formula & space group & case & functional & remark & result & observed \\
\hline
Rb2CrF5 & P4/mmm & - & hybrid DFT (HSE06) & - & volume per atom 19.4 Å³ per atom & Rb2CrF5 (Pnma): volume 16.11 Å³/atom (diffraction) \\
W2V5Ti & I4/mmm & - & DFT (r2SCAN) & - & density of states N(E) averaged over approximately E_F ± 0.2 eV 1.427 states/eV per atom & - \\
PdAuIn2 & P-3m1 & - & hybrid DFT (HSE06) & - & lowest Γ-point phonon frequency excluding acoustic modes (imaginary reported as negative) 87.79 cm⁻¹ & - \\
Ga2In4AsP3Sb2 & P1 & - & DFT (PBEsol) & - & formation energy per atom -0.16 eV per atom & - \\
Al3P2As & I-4m2 & - & Hartree-Fock & - & volume per atom 21.8 Å³ per atom & - \\
LuScO3 & P-6m2 & - & r2SCAN+D3(BJ) & - & formation energy per atom -3.65 eV per atom & - \\
GaIn2YN4 & Pmm2 & - & r2SCAN+rVV10 & - & effective mass of electrons 0.16 m_e & - \\
Cd3ZnSSe2Te & Cm & - & evGW@r2SCAN & - & calculated bandgap energy 1.73 eV & - \\
Zn2Cd4SeTe5 & P3m1 & - & DFT (PBEsol) & without LO-TO splitting & highest phonon wavenumber at q = 0 (without LO–TO splitting) 215 cm⁻¹ & - \\
Ba2Au2CoO2Se2 & I4/mmm & on the lattice of Ba2Ag2CoO2Se2 & DFT (PBEsol) & - & total magnetic moment per atom 0.26 μB per atom & - \\
zinc orthostannate & I-42d & - & SevenNet-0 (machine-learned potential) & - & formation energy per atom -1.45 eV per atom & - \\
NbW3 & P4/mmm & - & DFT (PBEsol) & without LO-TO splitting & highest phonon wavenumber at q = 0 (without LO–TO splitting) 263 cm⁻¹ & - \\